[PET-OMat-S (machine-learned potential)] Hf₂NbO₈V (space group Cmm2): bulk modulus = 201 GPa
[r²SCAN+D4] C₁₄H₈S₂ (space group P2₁/c), under 2 GPa pressure: computed smallest direct gap = 2.610 eV
[mBEEF] KO₃Ru (space group Pm3̄m) (remark: doubtful: it includes the strain energy of another functional's geometry): formation energy = -1.3 eV per atom
[GGA-PBEsol] N₃PZn₂ (space group Cmce) (remark: doubtful): mean electron effective mass = 0.58 electron masses
[rVV10] HfS₂Se₂V (space group P3̄m1): density of states within about 0.2 eV of the Fermi level = 0.318 states/eV per atom, spin polarisation near the Fermi level = 74.45 %, largest spin moment on one atom = 1.186 μB, magnetocrystalline anisotropy per volume (positive for an easy axis) = -0.514 MJ/m³, orbital moment of the most magnetic element = -0.015 μB
[r²SCAN] AlB₄Mn₂W (space group Pmmm): density of states within about 0.2 eV of the Fermi level = 0.334 states/eV per atom, spin polarisation near the Fermi level = -36.72 %, largest spin moment on one atom = 2.001 μB
[B3LYP] AlKSe₂ (space group I4/mcm), (001)-plane biaxial strain: +1.2%: computed smallest direct gap = 4.381 eV, median energy of the optical transitions = 7.422 eV
[HSE] In4Al2P3As3 (space group P3m1): computed band gap = 1.4 eV
[r²SCAN+rVV10] AsFH₆Si (space group R3m): computed smallest direct gap = 5.133 eV
[r²SCAN+SOC] Al₃CoIr₂ (space group P4/mmm): density of states within about 0.2 eV of the Fermi level = 0.176 states/eV per atom, largest spin moment on one atom = 0.685 μB, largest orbital moment on one atom, in size = 0.020 μB
[GLLB-SC] wurtzstannite Cu₂GeHgS₄, (010)-plane biaxial strain: +0.75%: computed smallest direct gap = 1.038 eV [measured: unstrained Cu2GeHgS4 (high-temperature orthorhombic, Pmn21): band gap = 1.6 eV]
[r²SCAN] AgBr₅ClCs₂Ge (space group I4mm), cell parameters taken from Cs₂AgPbBr₅Cl: density of states within about 0.2 eV of the Fermi level = 0.167 states/eV per atom, elastic constant C11 = 26.07 GPa, elastic constant C12 = 7.47 GPa, elastic constant C13 = 9.30 GPa, elastic constant C33 = -4.35 GPa, elastic constant C44 = 9.81 GPa
[LDA] F₃PtTl (space group Pm3̄m): density of states within about 0.2 eV of the Fermi level = 0.259 states/eV per atom
[HSE] SrLiBi (space group P-6m2): elastic constant C13 = 7.20 GPa, elastic constant C33 = 66.40 GPa, elastic constant C44 = 13.71 GPa, Poisson's ratio (Hill average) = 0.212, longitudinal speed of sound in a polycrystal = 3.260 km/s, transverse speed of sound in a polycrystal = 1.970 km/s
[SevenNet-l3i5 (machine-learned potential)] GeO₆PbTe (space group P6̄c2): bulk modulus = 101 GPa
[GLLB-SC] Ba2AlGaSn2H2 (space group P3m1), +1.5% uniaxial strain along [0001]: computed band gap = 0.7 eV
[TASK] AlGa₄P₅ (space group I4̄m2): median energy of the optical transitions = 5.676 eV
[PET-OMAD-S (machine-learned potential)] SSe₅Y₄ (space group C2/m): lowest optical phonon at the zone centre (negative if imaginary) = 53.04 cm⁻¹
[MEAM (force field)] 4H-silver, [112̄0] axis strained uniaxially by -2%: volume = 17 Å³ per atom [measured: unstrained Ag (P63/mmc): volume = 18.04 Å³/atom (diffraction)]
[GGA-PBEsol] InNaTe (space group Cmcm): volume = 31 Å³ per atom
[rev-vdW-DF2] GeI₂La₂ (space group R3̄m), under 2 GPa pressure (remark: doubtful: the gap is so narrow that the bands may be inverted): hole mass (harmonic mean over directions) = 0.301 m_e
[GGA-PBEsol] Sr4Sb2Se (space group I4/mmm): lowest optical phonon at the zone centre (negative if imaginary) = -39.21 cm⁻¹
[r²SCAN] Co₃Mn₃Ni₂Pt₂ (space group P4mm): density of states within about 0.2 eV of the Fermi level = 0.817 states/eV per atom, spin polarisation near the Fermi level = 11.39 %, largest spin moment on one atom = 3.352 μB
[GGA-PBEsol] antifluorite dimagnesium carbide, [111] axis strained uniaxially by -1%: energy relative to the unstrained cell = 0.630 meV/atom, uniaxial stress, positive in tension = -1.516 GPa
[HSE] β-GeO₈P₂Sr: computed smallest direct gap = 6.644 eV, hole mass (harmonic mean over directions) = 1.843 m_e
[LDA] CNTi₂ (space group C2/m): density of states within about 0.2 eV of the Fermi level = 0.325 states/eV per atom
[LC-ωPBE] Cd₄OS₃ (space group Pmn2₁), [100] axis strained uniaxially by +3%: computed smallest direct gap = 6.768 eV
[HSE06+D3] C3BrN (space group P21/m): volume = 20 Å³ per atom
[PET-MAD-S 1.6+D3(BJ) (machine-learned potential)] sulfur (space group Cmcm), under 6 GPa pressure: volume = 20 Å³ per atom [measured: S (Fddd) at ambient pressure: volume = 25.76 Å³/atom (298 K, diffraction)]
[r²SCAN] PbHg3Te4 (space group Cm) (remark: doubtful: a label or description may not fit the structure that was computed): computed band gap = 0.0 eV
[GGA-PBEsol] TlNaCdS2 (space group P2/c): density = 4.381 g/cm³, mean distance to the nearest neighbour = 2.650 Å, lattice constant a = 6.885 Å, lattice constant b = 6.834 Å, lattice constant c = 6.755 Å, β of the conventional cell = 105.6 °
[PET-OMat-S (machine-learned potential)] Ir8AgAu (space group P2/m): bulk modulus = 258 GPa